DFT results

BaCaNi2Ru2Ge4 (C222)
functional: BEEF-vdW
atomic volume: 19.4 Å³ per atom

PtAgCu$_{2}$ (#65)
functional: PBEsol
remark: without LO-TO splitting
highest phonon wavenumber at q = 0 (without LO–TO splitting): 241 cm⁻¹

K$_{2}$MnCl$_{4}$Br$_{2}$ (#139), (001) plane strained biaxially by +2.4%, remaining dimensions unchanged
functional: r2SCAN+SOC
net spin moment: 0.33 μB/atom

InAlPSb (#25)
functional: PET-OMat-S (machine-learned potential)
atomic volume: 27.8 Å³ per atom

Ti$_{4}$CuAgAl$_{6}$ (#12)
functional: SevenNet-l3i5 (machine-learned potential)
atomic volume: 15.9 Å³ per atom

Ba2CuZn (R3m), at 4.5 GPa
functional: HSE06
calculated bandgap: 0.00 eV

BaAuGa$_{3}$ (#107)
functional: PET-MAD-S 1.6 (machine-learned potential)
bulk modulus K: 60 GPa

Cs$_{3}$NaMoWO$_{8}$ (#156)
functional: HSE06
calculated density: 4.647 g cm⁻³
mean nearest-neighbour distance: 2.093 Å
lattice parameter a: 6.422 Å
c-axis length: 8.298 Å
mean nearest-neighbour (NN) distance of molybdenum for a coordination number of 4: 1.760 Å
mean nearest-neighbour (NN) distance of tungsten for a coordination number of 4: 1.775 Å

HfTiN$_{2}$ (#164)
functional: SevenNet-0 (machine-learned potential)
remark: without LO-TO splitting
highest phonon wavenumber at q = 0 (without LO–TO splitting): 639 cm⁻¹

TiSi$_{3}$C$_{4}$ (#160), at 8 GPa
functional: HSE06
calculated bandgap: 1.87 eV

VNb$_{2}$ (#139)
functional: HISS
atomic volume: 16.3 Å³ per atom

zircon-type hafnium orthosilicate, +2% (100) biaxial strain
functional: HSE06
calculated bandgap: 6.99 eV
experimental value: unstrained HfSiO4 (amorphous): band gap = 6.0 eV

V$_{2}$SiMoC$_{4}$ (#156), -1% (0001) biaxial strain
functional: r²SCAN
atomic volume: 11.3 Å³ per atom

Y$_{2}$TiIn$_{2}$ (#71), lattice parameters set to Y$_{2}$ScIn$_{2}$ values
functional: HSEsol
calculated bandgap: 0.00 eV

RhPt2Al4 (R-3m)
functional: PBEsol
formation enthalpy: -1.04 eV atom⁻¹

Ba4O3 (P-43m)
functional: PBEsol
formation enthalpy: -2.14 eV atom⁻¹

wurtz-stannite ZnAg$_{2}$SiS$_{4}$
functional: LDA+U
directionally averaged hole effective mass (harmonic mean): 0.983 m_e

Mg$_{2}$Cd$_{3}$Se$_{3}$S$_{2}$ (#8)
functional: PBEsol
formation enthalpy: -0.87 eV atom⁻¹

ditantalum silicide (#140), +1.5% (001) biaxial strain
functional: PBEsol
atomic volume: 16.1 Å³ per atom

AuGa2AlSb4 (C2/m)
functional: r²SCAN
remark: without LO-TO splitting
highest phonon wavenumber at q = 0 (without LO–TO splitting): 218 cm⁻¹

GaAl$_{2}$As$_{2}$Sb (#156)
functional: r²SCAN
electron effective mass m*: 0.07 m_e

hexagonal-diamond germanium, +1.2% (11$\bar{2}$0) biaxial strain
functional: vdW-DF3-opt2
atomic volume: 23.6 Å³ per atom
experimental value: unstrained Ge (Fd-3m): volume = 22.63 Å³/atom (diffraction)

SSeTe2Zn4 (Cm), -3% uniaxial strain parallel to [010]
functional: r2SCAN+SOC
calculated bandgap: 0.54 eV

TiMn2Ga (Fm-3m)
functional: LDA
atomic volume: 12.2 Å³ per atom